Computed values

[HSE06] Mg14YSc (space group P4/mmm), neutral O interstitial, 64-atom cell: near-Fermi-level density of states (DOS, window half-width ≈ 0.4 eV) = 0.420 states/eV per atom
[SevenNet-l3i5 (machine-learned potential)] cubic rhodium(IV) oxide (RhO2) (space group Pa-3), (110) facet, 10.2-Å-thick slab: surface energy γ = 1.50 J m⁻²
[HLE16] (001) orthorhombic KLiO surface (space group Cmce), 6.4-Å-thick slab: ionization potential = 4.31 eV
[BEEF-vdW] tetragonal In2TiZnN (space group P4/mmm): theoretical electronic band gap = 0.00 eV
[HSE06] tetragonal CaPt4Ge2 (space group P4_2/mnm), neutral H interstitial, relative to the pure elements, supercell of 28 atoms (remark: doubtful: it includes the strain energy of another functional's geometry): ΔEf = 0.44 eV
[LDA] (11-20) hexagonal NaGeP surface (space group P6_3mc), 9.0-Å-thick slab: CBM depth below vacuum = 3.64 eV
[TM] monoclinic MoVS2Se2 (space group Pm): near-Fermi-level density of states (DOS, window half-width ≈ 0.4 eV) = 0.216 states/eV per atom, spin polarisation near the Fermi level = -15.17 %, largest atomic spin magnetic moment = 0.873 μ_B
[vdW-DF-cx] IrCoNi4Al6 (space group I4mm), neutral Co-on-Ni antisite (site 1 of 4), 24-atom cell, from the pure elements (remark: doubtful: it includes the strain energy of another functional's geometry): ΔEf = 0.14 eV
[HSE06] tetragonal Cu2CrSe4 (space group I-42m), two-dimensional structure, 2-layer: CBM depth below vacuum = 4.48 eV
[mBEEF] tetragonal germanium disulphide (GeS2) (space group I-42d), substitutional Cu impurity at the Ge site, 1 of 10 replaced (remark: doubtful: it includes the strain energy of another functional's geometry): ΔE_sub = 3.44 eV
[mBEEF] Pt2Te (space group P63/mmc), (0001) surface, 4.3 Å film: near-Fermi-level density of states (DOS, window half-width ≈ 0.2 eV) = 0.707 states/eV per atom
[HSE03] triclinic Ta12MoW5 (space group P-1), dopants far apart (remark: doubtful: it includes the strain energy of another functional's geometry): pair binding energy (negative = bound) = -0.007 eV
[MACE-MPA-0 (machine-learned potential)] B4As3P (space group P-43m): E_f = -0.12 eV atom⁻¹
[GGA-PBEsol] (010) monoclinic CeCoC2 surface (space group Cc), 7.8-Å-thick slab: near-Fermi-level density of states (DOS, window half-width ≈ 0.2 eV) = 1.331 states/eV per atom
[r²SCAN] Tb2O3 (space group P-3m1), (0001) surface, 11.5 Å film (remark: doubtful: the cell isn't fully relaxed): net magnetization = 1.76 μB/atom
[r2SCAN+SOC] (10-10) hexagonal MgZr6Bi2 surface (space group P-62m), 20.2-Å-thick slab: near-Fermi-level density of states (DOS, window half-width ≈ 0.2 eV) = 0.835 states/eV per atom
[GGA-PBEsol] orthorhombic ordered Mg0.5Hg0.5S (space group Pmn2_1) (remark: doubtful): hole effective mass (harmonic mean over directions) = 0.637 m₀
[LDA] rhombohedral potassium bromide (KBr) (space group R3m): volume per atom = 32.7 Å³/atom; vs measured: KBr (Fm-3m): volume 35.94 Å³/atom (diffraction)
[GGA-PBEsol] (100) orthorhombic RhPt2B surface (space group Pmmn), 5.6-Å-thick slab (remark: doubtful: the cells may differ in a second way, such as a distortion that only some of them made, so their differences needn't come from the stated change): surface energy γ = 2.06 J m⁻²
[r2SCAN+SOC] tetragonal Y2IrPt3Al4 (space group P-4m2), substitutional Sn impurity at the Al site (site 1 of 3), 1 of 16 replaced (remark: doubtful: it includes the strain energy of another functional's geometry): ΔE_sub = 0.98 eV
[r²SCAN] TaPd2, (001) film, about 12 Å thick: work function φ = 5.13 eV
[GGA-PBEsol] monoclinic Al2B4As3PSb2 (space group Cm): hole effective mass (harmonic mean over directions) = 0.256 m₀, modulus of rigidity (Hill average) = 69.29 GPa, E_Hill = 168.4 GPa, highest Gamma-point phonon wavenumber of the calculated cell = 673.8 cm^-1, excess enthalpy over a mechanical mixture of P3m1 AlB2P2Sb and P3m1 AlB2As2Sb = -21.59 meV/atom, isotropic Poisson ratio (VRH) = 0.215
[GGA-PBEsol] Hf2Zr2Ti3N7 (space group R3m), O substituting for N (site 2 of 7), 4.76% O: near-Fermi-level density of states (DOS, window half-width ≈ 0.4 eV) = 0.367 states/eV per atom
[HISS] VNICl3, substitutional S impurity at the Cl site (site 3 of 3) in a sheet, with 16.7% sulfur (remark: doubtful): work function φ = 7.31 eV
[r²SCAN] monoclinic GeSiCSn (space group Cm): near-Fermi-level density of states (DOS, window half-width ≈ 0.4 eV) = 0.034 states/eV per atom
[mBEEF] cubic Ta3Mo5 (space group Im-3m): near-Fermi-level density of states (DOS, window half-width ≈ 0.4 eV) = 0.571 states/eV per atom
[r2SCAN+D3(BJ)] rhombohedral La2PbI2 (space group R-3m): me* = 0.42 m₀
[HSE06] (100) tetragonal Cs2RbNbOF5 surface (space group I4mm), 13.3-Å-thick slab: theoretical electronic band gap = 0.00 eV
[HLE16] (11-20) trigonal Rb2LiAlF6 surface (space group P-3m1), 5.9-Å-thick slab: theoretical minimum direct band gap = 7.277 eV
[HSE06] monoclinic Au3InBi2 (space group C2/m), substitutional Mg impurity at the In site, 1 of 6 replaced (remark: doubtful): near-Fermi-level density of states (DOS, window half-width ≈ 0.4 eV) = 0.292 states/eV per atom
[HISS] tetragonal ScFe2Al4 (space group I4/mmm): near-Fermi-level density of states (DOS, window half-width ≈ 0.4 eV) = 0.330 states/eV per atom, spin polarisation near the Fermi level = -22.35 %, largest atomic spin magnetic moment = 2.833 μ_B
[GGA-PBEsol] (010) orthorhombic Pd2Sn surface (space group Pnma), 6.5-Å-thick slab: work function φ = 4.65 eV